crystal & symmetry & system & theory & remark & mean atomic volume [A^3/atom] & measured \\
\hline
InAl$_4$Sb$_3$As$_2$ & I$\bar{4}$m2 & - & r2SCAN+D3(BJ) & - & 27 & - \\
SrCa$_4$O$_5$ & C2/m & biaxially strained by +1.6% in the (001) plane & r2SCAN & - & 15 & - \\
TaRu & P4/nmm & - & HSE06 & - & 16 & TaRu (P4/mmm): volume 15.79 Å³/atom (diffraction) \\
NbV$_2$Mo & F$\bar{4}$3m & - & PBEsol & - & 15 & - \\
VRuCoSi3 & R3m & -2% biaxial strain in the (0001) plane & r2SCAN+rVV10 & - & 14 & - \\
MgCd$_3$S$_2$Se$_2$ & R$\bar{3}$m & - & HISS & - & 21 & - \\
CdTlF$_6$ & R$\bar{3}$ & - & PET-MAD-S 1.6 (machine-learned potential) & doubtful: it relaxed to a cell whose proportions differ from the given one's by over 8% & 15 & - \\
WSbO$_4$ & Pnc2 & - & HSE06 & - & 15 & - \\
Au$_4$Sc & I4/m & - & optPBE-vdW & - & 18 & - \\
MgZn$_2$S$_3$ & P3m1 & - & PBEsol+D3 & - & 20 & - \\
Ca4MgTe3S2 & Imm2 & - & MS-PBEl & - & 29 & - \\
molybdenum mononitride & P6$_3$/mmc & uniaxially strained by -0.5% along [0001] & MACE-MPA-0 (machine-learned potential) & - & 10 & unstrained MoN (P63mc): volume 10.01 Å³/atom (diffraction) \\
Ag$_2$CuPSe$_4$ & I$\bar{4}$ & - & HSE06 & - & 24 & - \\
CaMg$_5$As$_4$ & P$\bar{3}$m1 & biaxially strained by -3% in the (10$\bar{1}$0) plane & HSE06 & - & 21 & - \\
BeHF & I2$_1$2$_1$2$_1$ & - & PBEsol & - & 11 & - \\
Cs$_2$PbZn$_2$S$_4$ & C2/m & - & r2SCAN & - & 28 & - \\